First-principles data

crystal; symmetry; case; theory; remark; result; experiment
HfZrCrN3; P3m1, trigonal; +1.5% strain along [1-100], no Poisson relaxation; DFT (PBEsol); -; "average DOS within approximately ±0.4 eV of the Fermi level 0.316 states/eV per atom; maximum atom-resolved spin moment 1.963 Bohr magnetons; strain-induced change in total energy 3.557 meV atom⁻¹; uniaxial stress σ (positive in tension) 7.425 GPa"; -
In8P3As5; Pm, monoclinic; Pm-type order, 42% pairs of dissimilar atoms; SevenNet-0 (machine-learned potential); -; cell volume per atom 28.2 Å^3/atom; -
Pb2F2ClBr; P4mm, tetragonal; uniaxial [100] strain of -1.5%; DFT (PBE); without LO-TO splitting; maximum zone-center phonon frequency (no LO-TO splitting) 270 1/cm; -
La3ScO6; Cm; -; MACE-MPA-0 (machine-learned potential); without LO-TO splitting; maximum zone-center phonon frequency (no LO-TO splitting) 549 1/cm; -
Ca2CdZnO4; P4/mmm, tetragonal; -; DFT (PBEsol); -; formation energy -2.08 eV/atom; -
α-quartz SiO2; P3221; +2.25% uniaxial strain along [0001], other dimensions held; DFT (PBEsol); without LO-TO splitting; maximum zone-center phonon frequency (no LO-TO splitting) 1148 1/cm; unstrained SiO2 (P3221): highest zone-centre phonon 1157 cm⁻¹ (1.5 K, infrared reflectivity fit)
In3GaSe4; I-42m; on the lattice of In3GaTe4; DFT (PBE); -; frequency of the lowest Γ-point optical mode (negative values denote imaginary frequencies) -39.31 1/cm; -
Si5GeSb8; Pm, monoclinic; -; PET-OMAD-S (machine-learned potential); -; formation energy 0.37 eV/atom; -
MgHgS2; R3m, rhombohedral; -; DFT (PBE); doubtful: it includes the strain energy of another functional's geometry; formation energy -0.78 eV/atom; -
HfNiSi4; P2/c, monoclinic; under an applied pressure of 9 GPa; DFT (PBEsol); -; calculated Eg 0.00 eV; -
CdS; P63mc, hexagonal; under an applied pressure of 12 GPa; RPBE; -; cell volume per atom 22.9 Å^3/atom; CdS (F-43m) at ambient pressure: volume 24.81 Å³/atom (diffraction)
NiNaF3; Pm-3m, cubic; -; DFT (PBEsol); doubtful; formation energy -1.98 eV/atom; -
Hf2Zr2S3Se5; -; two-dimensional structure; r2SCAN meta-GGA; -; ionisation energy 6.02 eV; -
Mo3ReS5Se3; Cm, monoclinic; -; PBE+D3(BJ); -; average DOS within approximately ±0.4 eV of the Fermi level 0.245 states/eV per atom; -
TaNiAl2; I-4m2, tetragonal; -4.5% strain along [001], no Poisson relaxation; DFT (PBE); -; calculated Eg 0.00 eV; -
CdZnO2; P-4m2, tetragonal; uniaxial [100] strain of -0.75%; DFT (PBE); -; "lattice parameter c 4.993 Å; density 6.025 g/cm³; average distance from each atom to its closest neighbor 2.064 Å; minimum distance from Cd to its nearest neighbors 2.216 Å; first-shell Cd bond distance (max.) 2.216 Å; average strain perpendicular to the loading direction 0.280 %"; -
HfZrGe2O8; C2/m, monoclinic; -; r²SCAN+D3(BJ); -; calculated Eg 2.55 eV; -
CuGaO2; R3m, rhombohedral; -; PW91; -; calculated Eg 0.00 eV; CuGaO2 (phase not stated): optical gap 3.6 eV (direct absorption edge, at F and L points)
Sb; Pm-3m; at 1 GPa; PET-MAD-S 1.6 (machine-learned potential); -; cell volume per atom 28.7 Å^3/atom; Sb (Pm-3m) at ambient pressure: volume 31.55 Å³/atom (diffraction)
α-KBH4; F-43m, cubic; -; WC; -; cell volume per atom 11.6 Å^3/atom; KBH4 (P42/nmc): volume 12.01 Å³/atom (diffraction)
InGa3Sb3As; Cm; -; r2SCAN meta-GGA; doubtful: it includes the strain energy of another functional's geometry; formation energy -0.26 eV/atom; -
CSnO4; C2, monoclinic; -; SevenNet-0 (machine-learned potential); -; cell volume per atom 11.3 Å^3/atom; -
GaS; -; two-dimensional structure; DFT (PBEsol); doubtful; reciprocal of the direction-averaged inverse hole effective mass 3.419 m₀; -
KCuTiN2; P-4m2, tetragonal; -; DFT-LDA; doubtful; me* 0.85 m₀; -
Ti; P6/mmm, hexagonal; under an applied pressure of 6 GPa; vdW-DF; -; cell volume per atom 16.8 Å^3/atom; Ti (P63/mmc) at ambient pressure: volume 17.64 Å³/atom (diffraction)
Ba2TiMnO6; P4/mmm, tetragonal; -; DFT (PBE); not the ground state; "length of lattice vector a 4.006 Å; lattice parameter c 7.940 Å; density 6.171 g/cm³; average distance from each atom to its closest neighbor 2.142 Å"; -
Fe5B2Sn; I4/mcm; -; DFT (PBEsol); -; net magnetic moment μ 1.09 Bohr magnetons per atom; -
WHfS4; P-3m1; on the lattice of WMoS4; HSE06 hybrid DFT; -; calculated Eg 0.00 eV; -
In5GaBi6; P-4m2, tetragonal; -; PET-OMAD-S (machine-learned potential); -; C44 19.67 GPa; -
W2CrO9; Cmmm, orthorhombic; -; PET-OMat-S (machine-learned potential); without LO-TO splitting; maximum zone-center phonon frequency (no LO-TO splitting) 896 1/cm; -
Y2Sc3N5; C2/m, monoclinic; +2% equibiaxial strain in (100); r2SCAN meta-GGA; -; calculated Eg 0.43 eV; -
Mo3WS8; Imm2; +0.5% biaxial strain in the (010) plane; GFN1-xTB (tight binding); doubtful: it relaxed to a cell whose proportions differ from the given one's by over 8%; cell volume per atom 17.7 Å^3/atom; -